According to r2SCAN, Cr10SrO15 in Cmce has a V/N of 10.4 Å^3/atom. Experiment gives it a volume of 10.18 Å³/atom (diffraction).
At the r2SCAN+rVV10 level, a (21-30)-oriented surface of Fe3Hf2Si in P6_3/mmc shows a surface formation energy of 2.96 J/m2.
According to r2SCAN, Fe12As5 in R32 has a net magnetic moment μ of 1.69 μB per atom.
According to r2SCAN, a (0001)-oriented surface of AlLiK2H6 in R-3m has a surface formation energy of 0.50 J/m2.
According to r2SCAN+rVV10, CaAgBi in P63mc has a V/N of 26.1 Å^3/atom.
According to PBEsol, NbCoB3 in Cmcm has a heat of formation of -0.66 eV atom⁻¹.
At the r2SCAN level, SnKSb in P6_3mc shows a crystallographic density D_x of 4.21 g/cc, an energy relative to competing phases of -40 meV/atom and an atomization energy per atom of 2.66 eV atom⁻¹.
At the r2SCAN level, a (10-11)-oriented surface of PuNi3-type Ni3Y shows a workfunction of 3.13 eV.
According to r2SCAN, ThBaSb2 in I4_1/amd has a calculated E_g^dir of 0.21 eV.
At the r2SCAN level, Be2GeSiN4 in I-4 shows a heat of formation of -1.07 eV atom⁻¹.
At the r2SCAN+rVV10 level, BaSnF6 in R-3 shows a net magnetic moment μ of 0.00 μB per atom.
According to r2SCAN+U, double perovskite MoNiBa2O6 has a crystallographic density D_x of 6.64 g/cc and an energy relative to competing phases of -23 meV/atom.
At the r2SCAN+U level, perovskite TiMnO3 shows a V/N of 10.3 Å^3/atom. When TiMnO3 (R-3) is measured, the volume is 10.89 Å³/atom (diffraction).
According to r2SCAN+DMFT at 600 K with J = 0.91 eV and a fixed double counting, Mn6ZrGe6 in P6/mmm (j: 0.91, double counting: fixed, bands: r2scan, kelvin: 600) has a magnetic-ion share of the DMFT DOS at the gap edge where that share is smaller (0 if gapless or if a wide band sets the gap) of 0.00 %.
At the r2SCAN+U level, Ca3V2Si4O14 in C2/c shows an energy gain ΔE of the spin-spiral (SS) state vs. the lowest collinear state of 0.0 meV per magnetic atom, a deviation from collinearity of the nearest mutually rotated spins in the spin spiral of 0.00 degrees and a spin-spiral twist rate q of 0 ° per nm.
According to r2SCAN, the (114) surface of TcNi in I41/amd (no spin) has a surface formation energy of 2.84 J/m2.